Simulation summary

ZnSe in P63mc; GW (G₀W₀@PBE); theoretical direct band gap: 2.233 eV [expt.: ZnSe (F-43m): band gap = 2.6 eV (0 K)]
HgGeBi$_{2}$ in I-42d, under uniaxial strain of +1.6% in the [110] direction; LAK; density of states N(E) averaged over approximately E$_{F}$ ± 0.2 eV: 0.140 states/eV per atom
GaCuClBr$_{3}$ in P1; DFT (PBEsol); elastic Debye temperature θ$_{D}$: 136.5 K
Nb$_{2}$GeO$_{6}$ in C2/c; MACE-MPA-0 (machine-learned potential) (remark: without LO-TO splitting); maximum zone-center phonon frequency (no LO-TO splitting): 847 1/cm
titanium carbide in P-6m2; TASK; theoretical VBM–CBM gap: 0.00 eV
Sr2TeI2 in R-3m; r2SCAN+D3(BJ); elastic modulus C$_{13}$: 9.07 GPa; elastic modulus C$_{33}$: 20.32 GPa; elastic modulus C$_{44}$: 6.82 GPa; Poisson's ratio (Voigt–Reuss–Hill average): 0.264
Ga$_{5}$In$_{2}$P$_{7}$ in R3m, under uniaxial strain of +4.5% in the [0001] direction; PET-OMAD-S (machine-learned potential); energy relative to the unstrained structure: 17.16 meV atom⁻¹; uniaxial tensile stress (negative in compression): 5.681 GPa
Ag5Cu3 in I4mm, -3% uniaxial strain along [100], other dimensions held; DFT (r2SCAN); average nearest-neighbor distance: 2.632 Å; minimum first-shell coordination distance d$_{min}$ of Ag: 2.570 Å; maximum distance from Ag to its first-shell neighbors: 2.928 Å
Al$_{2}$Zn$_{4}$Y$_{3}$ in C2/m; hybrid DFT (HSE06); formation energy from the elements: -0.49 eV per atom
Sn$_{4}$ZnCu$_{3}$La$_{2}$ in P-4m2, +1.5% (001) biaxial strain; DFT (r2SCAN); theoretical VBM–CBM gap: 0.00 eV
K$_{2}$SiAsP in Ima2, under uniaxial strain of -2.4% in the [001] direction; hybrid DFT (HSE06); theoretical VBM–CBM gap: 1.88 eV
Sc$_{6}$S$_{2}$Se$_{2}$Te$_{5}$ in C2/m; TM (remark: doubtful: it includes the strain energy of another functional's geometry); formation energy from the elements: -1.48 eV per atom
Al$_{4}$Co$_{3}$Pt in P4/mmm; MACE-MPA-0 (machine-learned potential); formation energy from the elements: -0.68 eV per atom
Pd2GeS6 in C2/m; r2SCAN+D3(BJ); V/N: 19.2 Å3/atom
Nb$_{5}$Ta$_{3}$N$_{8}$ in P-6m2, ordered, space group P-6m2, 19% unlike pairs; DFT (r2SCAN); V/N: 10.8 Å3/atom
ZnNi$_{4}$O$_{8}$ in R-3m; CHGNet 0.3.0 (machine-learned potential); Voigt–Reuss–Hill shear modulus: 31.66 GPa; isotropic Young's modulus in the Voigt–Reuss–Hill (VRH) scheme: 82.72 GPa; elastic modulus C$_{11}$: 156.9 GPa; elastic modulus C$_{12}$: 55.76 GPa; elastic modulus C$_{13}$: 36.48 GPa; elastic modulus C$_{33}$: 95.23 GPa
Ag$_{4}$Cu in Immm; optPBE-vdW; V/N: 16.9 Å3/atom
BiIrZr$_{6}$Sb in P-62m; DFT (PBEsol); density of states N(E) averaged over approximately E$_{F}$ ± 0.4 eV: 0.809 states/eV per atom; energy relative to the P-6 ordering: 0.757 meV atom⁻¹
YWO4 in Cmmm; DFT (r2SCAN); elastic Debye temperature θ$_{D}$: 464.7 K
WCrO$_{4}$ in P-1; hybrid DFT (HSE06); theoretical VBM–CBM gap: 1.12 eV
CN$_{6}$O in Pnma, pressure: 3 GPa; r2SCAN+D3(BJ); lattice constant a: 5.169 Å; b-axis length: 5.211 Å; unit cell dimension c: 13.24 Å; mass density: 2.087 g/cm³; average nearest-neighbor distance: 1.178 Å; minimum first-shell coordination distance d$_{min}$ of O: 1.216 Å [expt.: CN6O (Pnma): a = 5.431, b = 5.797, c = 13.8 Å (150 K, diffraction, on the paper's own axes)]
PbPt$_{2}$Pu$_{2}$ in P4/mbm; hybrid DFT (HSE06); magnetic moment: 2.07 μ_B/atom
SiS in Cmc21, +2.25% uniaxial strain along [100]; DFT-LDA; energy relative to the unstrained structure: 5.220 meV atom⁻¹; uniaxial tensile stress (negative in compression): 3.551 GPa
Pb$_{2}$SeTe in Fd-3m; DFT (r2SCAN); energy relative to the Imma ordering: -13.76 meV atom⁻¹
C$_{2}$H$_{8}$ClNOGe in P-1, pressure: 3 GPa; DFT-LDA; orientationally averaged effective hole mass (harmonic average): 2.245 mₑ
TiAg$_{2}$Sr$_{2}$Se$_{5}$ in C2/m; SevenNet-l3i5 (machine-learned potential); formation energy from the elements: -1.14 eV per atom
Zn$_{2}$HgBeS$_{3}$Se in Cm; PET-OMat-S (machine-learned potential) (remark: without LO-TO splitting); maximum zone-center phonon frequency (no LO-TO splitting): 489 1/cm
HgCa$_{2}$O$_{3}$ in Immm; DFT-LDA; Voigt–Reuss–Hill shear modulus: 40.54 GPa; isotropic Young's modulus in the Voigt–Reuss–Hill (VRH) scheme: 110.1 GPa; Poisson's ratio (Voigt–Reuss–Hill average): 0.358; longitudinal sound speed in the polycrystalline material: 5.191 km/s; polycrystalline shear wave velocity: 2.441 km/s
Ag$_{6}$NbZr in Amm2; DFT (r2SCAN); mass density: 9.534 g/cm³; average nearest-neighbor distance: 2.807 Å; lattice constant a: 5.650 Å; b-axis length: 6.868 Å; unit cell dimension c: 22.39 Å; ⟨d⟩ from the Ag site to its 12 NNs: 2.974 Å
B$_{2}$Al$_{3}$N$_{3}$P$_{2}$ in R3m; DFT (PBEsol); theoretical VBM–CBM gap: 0.00 eV
Mo$_{4}$ZrHfO$_{16}$ in C2, +0.5% (001) biaxial strain; vdW-DF2 (remark: doubtful); orientationally averaged effective hole mass (harmonic average): 2.120 mₑ
NpSO5, sheet, +2.4% biaxial strain in its plane; hybrid DFT (HSE06); E$_{vac}$ − E$_{VBM}$: 8.41 eV